IrZnIn2 in P42/mnm, temperature: 600, bands: hse06, carriers: holes, doping: 19; perturbation theory (r2SCAN); electronic permittivity, as AMSET was given it: 19.2
Al2AuHgMg3LiO8 in P2/m, no. 10; HSE06; theoretical least direct gap: 1.73 eV; theoretical band gap with spin-orbit coupling: 1.49 eV
NO2BiF6 in Cmmm, no. 65; BSE on r2SCAN; linear dichroism of the O K edge: 11.50 Mb; depth of the O K edge's first peak under the conduction band by the Bethe-Salpeter equation: 7.2 eV
Ga2Te5 in C2/m, no. 12, (001) slab; r2SCAN+rVV10; ionization potential: 5.07 eV
sulvanite-type TaCu3Te4; r2SCAN; density: 6.91 g/cm³; energy above competing phases: -92 meV/atom; cohesive energy: 3.91 eV/atom
GaBeBO4 in I212121, no. 24, (101) slab; r2SCAN; ionization potential: 6.39 eV
WZnO3F2 in C2/m, no. 12; r2SCANh; theoretical least direct gap: 4.90 eV; theoretical band gap with spin-orbit coupling: 4.70 eV; density: 5.93 g/cm³; energy above competing phases: 45 meV/atom
tetragonal scheelite BiVO4 in I41/a; r2SCAN+U; formation energy: -2.04 eV/atom
BaZn2O3 in Immm; r2SCAN; lattice thermal conductivity in its best direction at 300 K by the Boltzmann equation in r2SCAN: 4.32 W/(m K)
ZrBa2PoO6 in Fm-3m, no. 225; r2SCAN; volume: 16.0 Å³/atom
Al3Zr3N in Fd-3m, no. 227; r2SCAN; bulk modulus: 144 GPa
BaC7 in Cmmm; r2SCAN; formation energy: -0.11 eV/atom
V2Ti5O13 in P-1, no. 2; r2SCANh; formation energy: -3.22 eV/atom
pyrite-type SnO2 in Pa-3; r2SCAN+rVV10; volume: 11.0 Å³/atom [experiment: SnO2 (P42/mnm): volume 11.92 Å³/atom (diffraction)]
YAlF6 in R-3, temperature: 300, grain: 20; r2SCAN; lattice thermal conductivity in its best direction at 300 K by the Boltzmann equation in r2SCAN: 2.45 W/(m K); mean lattice thermal conductivity with one isotope of each element at 300 K by the Boltzmann equation in r2SCAN: 2.00 W/(m K); share of the heat-carrying phonons' scattering that is by four-phonon collisions at 300 K by the Boltzmann equation in r2SCAN: 24.0 %; free path beyond which half of the heat is carried at 300 K by the Boltzmann equation in r2SCAN: 2.5 nm; lattice thermal conductivity along a at 300 K by the Boltzmann equation in r2SCAN: 1.77 W/(m K); lattice thermal conductivity along b at 300 K by the Boltzmann equation in r2SCAN: 1.77 W/(m K)
CoFeCaB6 in Imm2, no. 44; r2SCAN; theoretical band gap: 0.00 eV
VAgO3 in R3c, no. 161; r2SCAN; density: 6.14 g/cm³; energy above competing phases: 93 meV/atom; cohesive energy: 4.97 eV/atom [experiment: VAgO3 (orthorhombic): density 5.2 g/cm³]
NbV3O8 in Cm, temperature: 300; HSE06 (remark: without scattering by spins); lattice thermal conductivity in its best direction at 300 K by the Boltzmann equation in HSE06: 9.52 W/(m K); mean lattice thermal conductivity with one isotope of each element at 300 K by the Boltzmann equation in HSE06: 6.81 W/(m K); lattice thermal conductivity along a at 300 K by the Boltzmann equation in HSE06: 5.03 W/(m K); lattice thermal conductivity along b at 300 K by the Boltzmann equation in HSE06: 9.52 W/(m K); lattice thermal conductivity along c at 300 K by the Boltzmann equation in HSE06: 5.73 W/(m K)
AlGaNb2Ti4H2 in C2, no. 5; r2SCAN; shear modulus: 60 GPa; Young's modulus: 157 GPa
SnAlF5 in C2/m, no. 12, (001) slab; r2SCAN; ionization potential: 6.99 eV
HoV6Sn6 in P6/mmm; phonons alone in r2SCAN, at 300 K; mean free path of electrons at 300 K in r2SCAN: 8.6 nm
SmMnSbO in P4/nmm; r2SCAN; volume: 20.4 Å³/atom
ZnMgSi2P4 in P2221, no. 17; r2SCAN+rVV10 for the defects, against the other code's G0W0 band edges; p-type doping limit above G0W0's valence-band top: 0.87 eV; n-type doping limit below G0W0's conduction-band bottom: -0.37 eV
BaSe2 in C2/c, no. 15, temperature: 600, bands: hse06, carriers: electrons, doping: 19; strained cells' levels (r2SCAN, without spin-orbit coupling); electrons' deformation potential: 2.3 eV